When FeSc2O4(OH) [R3m] is calculated with DFT (r2SCAN), the net spin moment is 0.00 Bohr magnetons per atom.
We ran r²SCAN+rVV10 on tetragonal rutile SnO2 and found that its net spin moment is 0.00 Bohr magnetons per atom.
When Co2Y3N3 [I4/mmm, no. 139] is calculated with DFT (r2SCAN) (remark: the magnetic order is undecided), the net spin moment is 0.00 Bohr magnetons per atom.
We ran DFT (r2SCAN) on ZnFe2Mn4 [I4/mmm, no. 139] and found that its net spin moment is 0.85 Bohr magnetons per atom.
We ran hybrid DFT (HSE06) on NbLu2LiO6 [P-1, no. 2] and found that its net spin moment is 0.00 Bohr magnetons per atom.
We ran r²SCAN+rVV10 on Mg3N2 [P-3m1] and found that its net spin moment is 0.00 Bohr magnetons per atom.
When NaAgN2O4 [Cm, no. 8] is calculated with DFT (r2SCAN), the net spin moment is 0.00 Bohr magnetons per atom.
When NaHCl2 [R-3m, no. 166] is calculated with DFT-PBE, the net spin moment is 0.00 Bohr magnetons per atom.
We ran r²SCAN+rVV10 on UPdBa2O6 [I4/m, no. 87] and found that its net spin moment is 0.00 Bohr magnetons per atom.
We ran DFT (r2SCAN) on VCdTlO4 [P1, no. 1] and found that its net spin moment is 0.00 Bohr magnetons per atom.
We ran r²SCAN+U on Mn3Co2F10 [C2/m, no. 12] and found that its net spin moment is 0.07 Bohr magnetons per atom.
We ran DFT (r2SCAN) on BeFeMo [Cmcm, no. 63] and found that its net spin moment is 0.73 Bohr magnetons per atom.
We ran DFT (r2SCAN) on ZnAu3 [I4/mcm, no. 140] and found that its net spin moment is 0.00 Bohr magnetons per atom.
We ran DFT-PBE on Ni7B8 [Immm, no. 71] and found that its net spin moment is 0.00 Bohr magnetons per atom.
We ran r²SCAN+rVV10 on Ir5Se6Br3 [P1, no. 1] and found that its net spin moment is 0.00 Bohr magnetons per atom.
We ran r²SCAN+U+rVV10 on CoO2H [R3m, no. 160] and found that its net spin moment is 0.00 Bohr magnetons per atom.
When LiMgVO4 [I-4] is calculated with r²SCAN+D3, the net spin moment is 0.00 Bohr magnetons per atom.
When NiVOF5 [Pc] is calculated with r²SCAN+U+rVV10, the net spin moment is 0.00 Bohr magnetons per atom.
When LuAsTe [Pnma, no. 62] is calculated with DFT (r2SCAN), the net spin moment is 0.00 Bohr magnetons per atom.
We ran DFT-PBE on Ga2Pd3 [Pnma, no. 62] and found that its net spin moment is 0.00 Bohr magnetons per atom.
When Zr2Fr5Br2F11 [I4/mmm, no. 139] is calculated with DFT (r2SCAN), the net spin moment is 0.00 Bohr magnetons per atom.
When Rh2CoSn [I4/mmm] is calculated with DFT (r2SCAN), the net spin moment is 0.69 Bohr magnetons per atom. Experimentally, it has a saturation moment per atom of 0.61 μB.
We ran DFT (r2SCAN) on Si2O3Br2 [P-4, no. 81] and found that its net spin moment is 0.00 Bohr magnetons per atom.
When AlTlO2 [R32, no. 155] is calculated with DFT (r2SCAN), the net spin moment is 0.00 Bohr magnetons per atom.